Calculated properties

## ordered InTe0.5Se0.25S0.25 [Pm]
PBE+D3(BJ) results
bulk modulus: 25 GPa

## BrCdCl [Pmm2]
PBE+D3(BJ) results
volume: 31 Å³/atom

## β-Si3N4 [P63/m], (0001) surface, 4.4 Å film
PBE+D3(BJ) results
electron affinity: 4.6 eV
experimental value: Si3N4 (amorphous): electron affinity = 2.1 eV

## Sn3SSe5 [P31m]
DFT (LDA) results
lowest optical phonon at the zone centre (negative if imaginary): 46.64 cm⁻¹

## Mg4ZnO5 [C2/m], Cl substituting for O (next to 5 Mg and 1 Zn), 1 in 15
DFT-PBEsol results
lattice constant a: 10.13 Å
lattice constant b: 3.060 Å
lattice constant c: 7.489 Å
mean distance from the doped site to its 6 nearest neighbours: 2.381 Å
change in volume per atom: 7.326 %

## θ-Al2Cu, (100) surface plane, 6.1 Å film
DFT-PBE results
surface energy: 1.3 J/m2

## ordered Sr0.25Ca0.25Ba0.5ZrO3 [I4/mmm]
rigid-ion Morse (force field) results
highest zone-centre vibration of the computed cell: 967.1 cm⁻¹

## quicklime, (110) surface plane, 10.2 Å film
PET-MAD-S 1.6 (machine-learned potential) results
surface energy: 1.7 J/m2
experimental value: CaO (Fm-3m): mean surface energy = 1.37 J/m² (powder, 296 K, surface enthalpy from heat of solution, heat of dissolution)

## VAu4 intermetallic [I4/m], (110) surface plane, 13.6 Å film
DFT (LDA) results
net moment: 0.4 μB/atom

## demicheleite-(I) (bismuth sulfoiodide), chlorine replacing sulfur, 1 in 8
PBE+D3 results
remark: doubtful
net spin moment of the cell: 0.272 μB
largest spin moment on one atom: 0.069 μB

## Sn2GeSi [P3m1], neutral Ge vacancy (next to 3 Si and 1 Sn), 32-atom cell, from the pure elements
DFT-PBE results
remark: doubtful: it includes the strain energy of another functional's geometry
defect formation energy: 1.2 eV

## MoAlGe (molybdenum aluminum germanide) [P3_212]
DFT-PBE results
density of states within about 0.4 eV of the Fermi level: 0.476 states/eV per atom

## AgCu7O4 (silver copper oxide) [P2/m], neutral native silver interstitial, 24-atom cell, from the pure elements
DFT-PBEsol results
defect formation energy: 1.6 eV

## HfPt3Se4Te4 [P3m1], sheet, 2 layers
hybrid DFT (HSE06) results
remark: doubtful
electron affinity: 5.3 eV

## C54-titanium disilicide, (010) surface plane, 10.3 Å film
DFT-PBE results
density of states within about 0.2 eV of the Fermi level: 0.576 states/eV per atom

## Ta10Ge3Si3 [Fmm2], neutral Ta vacancy (next to 2 Ge, 3 Si and 6 Ta), 32-atom cell, from the pure elements
AM05 results
remark: doubtful: it includes the strain energy of another functional's geometry
defect formation energy: 3.1 eV

## AsIn5NP3 [Imm2], (010) surface plane, 8.2 Å film
PET-OMat-S (machine-learned potential) results
surface energy: 0.5 J/m2

## α-titanium monoxide, (100) surface plane, 7.9 Å film
DFT-PBEsol results
mean distance to the nearest neighbour: 2.034 Å
distance between the film's outermost nuclei: 6.005 Å
shortest distance between two atoms: 2.005 Å

## Ag6AlSn [Pmm2]
DFT-PBE results
lattice constant a: 4.751 Å
lattice constant b: 6.008 Å
lattice constant c: 5.127 Å

## CHfNNb [P3m1], neutral vacancy on the niobium sublattice, 36-atom cell, from the pure elements
DFT-PBE results
defect formation energy: 5.2 eV

## MgAl intermetallic [Fd-3m], (001) surface plane, 10.6 Å film
MEAM (force field) results
surface energy: 0.7 J/m2

## GeN2OSi [P2_1]
MACE-MPA-0 (machine-learned potential) results
shear modulus (Hill average): 69.01 GPa
Young's modulus (Hill average): 165.6 GPa
energy of mixing from Si2N2O and Ge2N2O in the Cmc21 structure: 0.818 meV/atom
Poisson's ratio (Hill average): 0.199
longitudinal speed of sound in a polycrystal: 7.113 km/s
transverse speed of sound in a polycrystal: 4.359 km/s

## ZnO [F-43m], (110) surface, 8.0 Å film
Tersoff (force field) results
surface energy: 0.6 J/m2

## N2OTi2 [Cmc2_1], (110) surface plane, 15.6 Å film
DFT-PBE results
remark: doubtful: the cells may differ in a second way, such as a distortion that only some of them made, so their differences needn't come from the stated change
ionization energy: 3.8 eV

## BGa5P6 [P3m1], silicon replacing phosphorus (site 3 of 6), 1 in 18
DFT (r2SCAN) results
substitution energy: 1.9 eV

## Cs2Au2I5Br [Fmm2]
DFT (r2SCAN) results
calculated band gap: 0.7 eV

## 2H-zinc selenide
DFT-PBE results
lattice constant a: 4.043 Å
lattice constant c: 6.640 Å
density: 5.099 g/cm³
mean distance to the nearest neighbour: 2.479 Å
shortest distance between two atoms: 2.479 Å
experimental value: a = 4, c = 6.54 Å (hexagonal), density = 5.28 g/cm³ (wurtzite)

## STeW [R3m]
PBE+D3(BJ) results
volume: 21 Å³/atom

## ZrN [P63/mmc], under +0.8% of biaxial strain in the (0001) plane
DFT-PBEsol results
lattice constant a: 3.190 Å
lattice constant c: 5.421 Å

## ordered Mg2Si0.5Ge0.5 [P4/mmm], lithium replacing magnesium, 1 in 16
DFT-PBE results
substitution energy: 0.1 eV

## rock salt nickel(II) oxide
MACE-MPA-0 (machine-learned potential) results
remark: not the ground state
volume: 10 Å³/atom
experimental value: volume = 9.11 Å³/atom (diffraction)

## rock-salt ScSb [Fm-3m], (001) surface, 8.8 Å film
RPBE results
density of states within about 0.2 eV of the Fermi level: 0.173 states/eV per atom